formula, space group, system, method, remark, result, measured
Na2TaNbO6, R3, -, SevenNet-l3i5 (machine-learned potential), -, wavenumber of the lowest-lying optical phonon at the Brillouin zone centre (negative if imaginary) 71.29 1/cm, -
WTi3Si4, "Pmm2, no. 25", -1% biaxial strain in the (001) plane, GGA-PBE, -, V/N 14.8 Å³ per atom, -
Mn2SSe, "P2_1/m, no. 11", on the lattice of Fe2SSe, GGA-PBE, -, mean nearest-neighbor separation 2.377 angstrom; average first-shell bond length around the Mn site 2.629 angstrom, -
GeTaCSn, "P3m1, no. 156", -, PET-OMAD-S (machine-learned potential), -, polycrystalline shear modulus in the Voigt-Reuss-Hill approximation 26.55 GPa; Young's modulus E in the Hill approximation 73.59 GPa; C11 125.7 GPa; C12 88.89 GPa; C13 80.15 GPa; C33 250.4 GPa, -
zinc-blende GaSb, "F-43m, no. 216", at 2 GPa, PET-OMAD-S (machine-learned potential), -, enthalpy relative to the R-3m phase -197.1 meV per atom, -
FeNiB2, Amm2, -, LDA, -, V/N 7.6 Å³ per atom, -
CoAuTl2Al2, "R-3m, no. 166", -, GGA-PBE, -, calculated Eg 0.00 eV, -
Ba2TiSnO6, P4/mmm, +1% biaxial strain in the (001) plane, rigid-ion Morse (force field), -, energy difference ΔE with respect to the unstrained lattice 2.060 meV per atom; mean in-plane stress σ∥ (positive = tensile) 2.420 GPa, -
fcc Ni, -, no spin, optB88-vdW, doubtful: it includes the strain energy of another functional's geometry, relative energy E_rel (FM-initialized state taken as zero) 52.70 meV per Ni atom, -
Ta2NbSi6, "C222, no. 21", +0.8% biaxial strain in the (100) plane, PET-OMat-S (machine-learned potential), -, V/N 14.9 Å³ per atom, -
RbLuS2, "R-3m, no. 166", -, GGA-PBE, -, hole eff. mass (directional harmonic avg.) 0.514 m_e, -
Ir3Ni2Si10, "I4/mmm, no. 139", -, LAK, -, D(E) averaged from about 0.4 eV below to about 0.4 eV above EF 0.217 states/eV per atom, -
LaYSc2O6, "P-3m1, no. 164", +1.8% shear strain between [11-20] and [0001], GGA-PBEsol, doubtful, hole eff. mass (directional harmonic avg.) 1.616 m_e, -
α-LiFeO2-type LiInO2, -, +2.4% biaxial strain in the (001) plane, HSE06@PBE, -, calculated Eg 3.15 eV, "LiInO2 (I41/amd): optical gap = 4.0 eV (from a Tauc plot, at an unstated temperature, by diffuse reflectance, on a powder)"
KAgI2, "P-3m1, no. 164", -, HSE06@PBE, -, calculated Eg 3.31 eV, -
Sn4SSe3, "P4/mmm, no. 123", -, LDA, -, V/N 24.8 Å³ per atom, -
YLuSi2O7, C2/c, -, MACE-MPA-0 (machine-learned potential), -, aggregate shear-wave velocity VS 3.574 km s⁻¹; θD from elastic constants 504.9 K, -
Zr4C3N, "R-3m, no. 166", -, GGA-PBEsol, -, ΔHf -1.23 eV per atom, -
ScZr3Si4, "Imm2, no. 44", +1% biaxial strain in the (001) plane, GGA-PBE, -, longest Sc bond length in the first coordination shell 2.946 angstrom; strain perpendicular to the (001) plane -0.431 %, -
Ga3Al3P2As4, P3m1, +2.25% shear strain between [1-100] and [0001], GFN1-xTB (tight binding), -, energy difference ΔE with respect to the unstrained lattice 0.909 meV per atom; shear stress τ 0.577 GPa, -
K2SnGeCl6, "P4/mmm, no. 123", at 8 GPa, PET-OMAD-S (machine-learned potential), -, V/N 24.8 Å³ per atom, -
NbAl2, "Fm-3m, no. 225", -, AM05, -, ΔHf 0.56 eV per atom, -
ScTaPd6, "P4/mmm, no. 123", -, PET-OMat-S (machine-learned potential), -, bulk elastic modulus 164 GPa, -
Bi2Se3, -, sheet, HSE, -, ionization potential (IP) 6.28 eV, -